How well do first-principles methods describe ZrI3 (P63/mcm)?

### Density
| source | value | notes |
|---|---|---|
| r2SCAN+rVV10 | 5.18 g/cm³ | calculated |
| r2SCAN+D3 | 5.12 g/cm³ | calculated |
| r2SCAN+D4 | 5 g/cm³ | calculated |
| expt. | 5.18 g/cm³ | hexagonal |

### Volume
| source | value | notes |
|---|---|---|
| r2SCAN+D4 | 39.2 Å³/atom | calculated |
| r2SCAN+D3 | 38.29 Å³/atom | calculated |
| r2SCAN+rVV10 | 37.84 Å³/atom | calculated |
| expt. | 37.78 Å³/atom | diffraction |

### Formation energy
| source | value | notes |
|---|---|---|
| r2SCAN+rVV10 | -1.108 eV/atom | calculated |
| r2SCAN+D3 | -1.107 eV/atom | calculated |
| r2SCAN+D4 | -1.123 eV/atom | calculated |
| expt. | -431 kJ/mol, or -1.12 eV/atom | formation enthalpy, hexagonal |